DFT results

Experimentally, Si0.5Ge0.5 (diamond-type random alloy, Fd-3m) has a highest zone-centre phonon of 490 cm⁻¹ (film, 300 K, Raman scattering).
Task: estimate the PBEsol result for zinc-blende SiGe (remark: without LO-TO splitting).
Answer: ω_max(Γ) 406 cm-1

Measurements on unstrained ZrO2 (phase not stated) find a static permittivity of 25 (approximate value).
Task: estimate the PBEsol result for rutile-type ZrO2 (P42/mnm) (-2.25% biaxial strain in the (001) plane).
Answer: static dielectric constant κ 35.2

Q: What does r2SCAN give for K2TaNbO6 (P4mm) (+1% biaxial strain in the (001) plane) (remark: doubtful)?
A: The directional harmonic mean hole mass ⟨1/m_h*⟩⁻¹ is 1.488 m0.

Q: What does r2SCAN give for Li8Se3O (Pm-3m) (remark: doubtful)?
A: The directional harmonic mean hole mass ⟨1/m_h*⟩⁻¹ is 0.897 m0.

When MgZnO2 (alloy, P63mc) is measured, the band gap is 4.5 eV (film).
Task: estimate the LDA result for MgZnO2 (Cm).
Answer: computed lowest direct bandgap 1.948 eV

Q: What does MACE-MPA-0 (machine-learned potential) give for NbSi3C4 (P3m1)?
A: The volume is 11.6 Å³ per atom.

Q: What does PBEsol give for SnGe (R-3m) (+3% biaxial strain in the (0001) plane)?
A: The volume is 30.0 Å³ per atom.

Experimentally, Pd (Fm-3m) has a C44 of 71.73 GPa (cubic, single crystal, 300 K).
Task: estimate the PBEsol result for Pd (Fm-3m).
Answer: elastic stiffness constant C44 77.78 GPa

Task: estimate the PBEsol result for VWC (Pmn21) (+1.6% uniaxial strain along [100]).
Answer: D(E) averaged from about 0.2 eV below to about 0.2 eV above E_F 0.512 states/eV per atom, strain energy E_s 3.736 meV/atom and σ (uniaxial, tension positive) 6.488 GPa

Task: estimate the PBEsol result for AlIn2Ga3As6 (Cm) (+1.2% shear strain between [001] and [010]) (remark: doubtful: the gap is so narrow that the bands may be crossed or inverted).
Answer: computed bandgap energy 0.07 eV

Task: estimate the PBE+U result for Cs2LiVO4 (Cmc21) (remark: doubtful).
Answer: directional harmonic mean hole mass ⟨1/m_h*⟩⁻¹ 5.629 m0

Task: estimate the PBEsol result for BaLi2S2 (P-3m1).
Answer: volume 22.0 Å³ per atom